Computed values

DFT-PBEsol predicts that the orthorhombic MgNiIn (100) surface (space group No. 62) (12.8 Å film) has a mean density of states in a window of roughly ±0.2 eV centred on E$_F$ of 0.614 states/eV per atom.

DFT-PBEsol predicts that orthorhombic Ni$_2$CuAgIn$_2$ (space group No. 38) has a mean density of states in a window of roughly ±0.4 eV centred on E$_F$ of 0.438 states/eV per atom.

DFT-r2SCAN gives a neutral vacancy on the Cu sublattice (site 1 of 2) in monoclinic RbCuCl$_3$ (space group No. 15) (40-atom cell) a net spin magnetization integrated over the cell of 5 μB and a largest on-site spin moment of 0.578 μB.

PET-OMat-S (machine-learned potential) predicts that the (100) surface of CrP2 (space group C2/m) (14.1 Å film) has an E$_{surf}$ of 1.28 J m-2.

MS1 gives a neutral vacancy on the P sublattice (next to 4 In) in trigonal In$_5$AlP$_2$As$_4$ (space group No. 156) (48-atom cell, from the pure elements) (remark: doubtful: it includes the strain energy of another functional's geometry) a formation enthalpy of 2.42 eV.

DFT-PBEsol predicts that orthorhombic Ra$_2$PdO$_3$ (space group No. 71) has a mean density of states in a window of roughly ±0.2 eV centred on E$_F$ of 0.185 states/eV per atom.

HSE03 predicts that the tetragonal Ba$_2$IrO$_4$ (100) surface (space group No. 139) (6.0 Å film) (remark: doubtful: it includes the strain energy of another functional's geometry) has an E$_{surf}$ of 1.07 J m-2.

DFT-PBEsol gives P substituting for N in LiBeN (space group P21/c) (1 in 16) a computed width of the largest electronic gap close to E$_F$ of 2.249 eV and a computed HOMO-LUMO gap of 2.249 eV.

DFT-HSE06 predicts that trigonal RaSr$_2$Cd$_6$As$_6$ (space group No. 162) has an energy relative to the composition-weighted average of RaCd$_2$As$_2$ and SrCd$_2$As$_2$ in their P$\bar{3}$m1 forms of 10.88 meV per atom.

PET-OMat-S (machine-learned potential) gives hexagonal HfZrSn (space group No. 189) a Voigt–Reuss–Hill shear modulus of 50.26 GPa, an E$_{Hill}$ of 131.0 GPa, an elastic tensor component C$_{11}$ of 181.8 GPa, an elastic tensor component C$_{12}$ of 78.65 GPa, an elastic tensor component C$_{13}$ of 88.17 GPa and an elastic tensor component C$_{33}$ of 133.7 GPa.

GFN1-xTB (tight binding) gives GeSi8C (space group Imm2) a mean density of states in a window of roughly ±0.4 eV centred on E$_F$ of 0.070 states/eV per atom.

DFT-HSE06 predicts that neutral Cs on the Rb site in cubic CsRbHgTe (space group No. 216) (32-atom cell, from the pure elements) has a formation enthalpy of -0.06 eV.

HSE06+D3 gives TeOS (space group P21/m) a volume of 19.5 Å³ per atom.

MS0 predicts that neutral interstitial Cu in orthorhombic BaCu$_2$Si (space group No. 59) (32-atom cell) has a mean density of states in a window of roughly ±0.4 eV centred on E$_F$ of 0.399 states/eV per atom.

DFT-PBEsol predicts that rhombohedral Pb$_6$SnS$_7$ (space group No. 148) has a Voigt–Reuss–Hill shear modulus of 32.76 GPa, an E$_{Hill}$ of 83.16 GPa, an elastic tensor component C$_{11}$ of 101.8 GPa, an elastic tensor component C$_{12}$ of 31.45 GPa and an elastic tensor component C$_{13}$ of 46.96 GPa.

DFT (LDA) predicts that neutral interstitial B in tetragonal V$_5$B$_2$C (space group No. 140) (32-atom cell) has a mean density of states in a window of roughly ±0.4 eV centred on E$_F$ of 0.432 states/eV per atom.

DFT-HSE06 gives the (001) surface of ScHfZr2 (space group Pnma) (6.4 Å film) a work function φ of 3.26 eV.

revTPSS predicts that a neutral vacancy on the Pd sublattice in cubic LiLuPdGe (space group No. 216) (32-atom cell, from the pure elements) (remark: doubtful: it includes the strain energy of another functional's geometry) has a formation enthalpy of 1.92 eV.

PET-OMAD-S (machine-learned potential) predicts that Ba3Sr2Ca (space group Pm) has an isotropic aggregate V$_S$ of 1.238 km s⁻¹ and a θ$_D$ from the mean sound velocity of 109.2 K.

DFT-PBEsol predicts that a neutral vacancy on the Te sublattice in hexagonal CsLaTe$_2$ (space group No. 194) (32-atom cell) (remark: doubtful: the moment doesn't fit the electron count, so bands are partly filled on this k-mesh) has a net spin magnetization integrated over the cell of 1.333 μB and a largest on-site spin moment of 0.103 μB.

r2SCAN+rVV10 gives neutral Al on the Ti site in tetragonal TiNbCo$_4$Al$_2$ (space group No. 115) (32-atom cell) a mean density of states in a window of roughly ±0.4 eV centred on E$_F$ of 0.716 states/eV per atom.

DFT-PBEsol gives the fluorite-type HgF$_2$ (110) surface (9.8 Å film) an E$_{surf}$ of 0.43 J m-2.

DFT-HSE06 gives α-GeTe (space group No. 160) a computed width of the largest electronic gap close to E$_F$ of 0.729 eV and a computed HOMO-LUMO gap of 0.729 eV. Measurements on it find a band gap of 0.6 eV (distorted rock salt).

DFT-HSE06 gives neutral Ni on the Zn site (next to 10 Zn) in triclinic YNiZn$_{11}$ (space group No. 2) (26-atom cell) a mean density of states in a window of roughly ±0.4 eV centred on E$_F$ of 0.337 states/eV per atom.